How well do first-principles methods describe Er2Ru2O7 (Fd-3m)?

Volume
- calculated, r2SCAN: 11.64 Å³/atom
- expt.: 11.73 Å³/atom (diffraction)